First-principles data

compound, symmetry, system, method, remark, result, experimental value
Ga4SnSb2Te, I-42m, at 2 GPa, Hartree-Fock, -, V/N 29.9 Å3/atom, -
Li2CdBr4, P-42m, -, DFT (r2SCAN), -, static dielectric constant κ 5.3, -
YAlSbAsO8, I-4m2, -, DFT (PBEsol), without LO-TO splitting, highest Γ-point phonon frequency 944 cm-1, -
TiPb2O6, P-31m, -, WC, -, Debye characteristic temperature from elastic data 425.7 K, -
Sr2ScRuO6, Fm-3m, lattice fixed to that of Ba2ScRuO6, hybrid DFT (HSE06), -, maximum local spin moment 1.861 Bohr magnetons, "unstrained Sr2ScRuO6 (P21/c): ordered moment 1.97 μB (for Ru, 3 K, neutron powder diffraction)"
LaAg2GeSi, I4mm, (001) in-plane biaxial strain of -1.2%, DFT (r2SCAN), -, ε_⊥ (normal to the (001) plane) 1.015 %, -
Cs2CaCd2Se4, C2/m, "ε_biax = -3% in the (010) plane, all other strains zero", DFT (PBEsol), -, strain-induced change in total energy 10.82 meV/atom; mean biaxial stress (tension positive) -2.011 GPa, -
Mg4SeTe3, R3m, -, GW (G₀W₀@r2SCAN), -, theoretical minimum direct band gap 3.492 eV, -
MgSbS2I, C2/m, -, AK13, -, CBM effective mass 0.62 m₀, -
Cd5S2Te3, I-4m2, -, SCAN+rVV10, -, harmonic mean of the directional hole effective masses 0.223 m₀, -
Sr2Ir2GaSi, P4mm, -, HISS, -, V/N 23.5 Å3/atom, -
Ga2SiSe, I-42d, -, PET-MAD-S 1.6+D3(BJ) (machine-learned potential), -, heat of formation -0.28 eV atom⁻¹, -